DFT results

According to DFT-PBEsol, C14 TaCr2 has a cell volume per atom of 13.5 Å3/atom. Measurements on it find a volume of 14.11 Å³/atom (diffraction). At the PW91 level, a film, in (10-10) orientation, of Au-Cd-Sn compound AuCdSn2 (about 12 Å thick (on the ordered crystal's own axes), with Sb for the outermost Sn) shows a work function of 4.50 eV. At the DFT-PBEsol level, a (11-20) slab of CdZnS2 (cadmium zinc sulfide) [P3m1, No. 156] (3.9 Å film) shows a conduction band minimum below the vacuum level of 3.57 eV. According to MACE-MPA-0 (machine-learned potential), ZrPdTe4 [C2/m] has a highest Gamma-point phonon wavenumber of the calculated cell of 164.8 cm-1. At the DFT-PBE level, Ga3AsBi2 [Imm2, No. 44] (remark: doubtful: it includes the strain energy of another functional's geometry) shows an E_form of -0.07 eV/atom. At the PBEsol+D3(BJ) level, a neutral chlorine vacancy defect (Vac_Cl) in halite (NaCl) (54-atom cell, Cl-rich) shows an E_form of 5.38 eV. At the HSE06@PBE level, a (110)-oriented B2 CsCl surface (5.7 Å film) shows a conduction band minimum below the vacuum level of 0.86 eV. At the DFT-PBE level, a (010) slab of TaVO5 (tantalum vanadium oxide) [P21/m, No. 11] (5.6 Å film) shows a conduction band minimum below the vacuum level of 4.85 eV.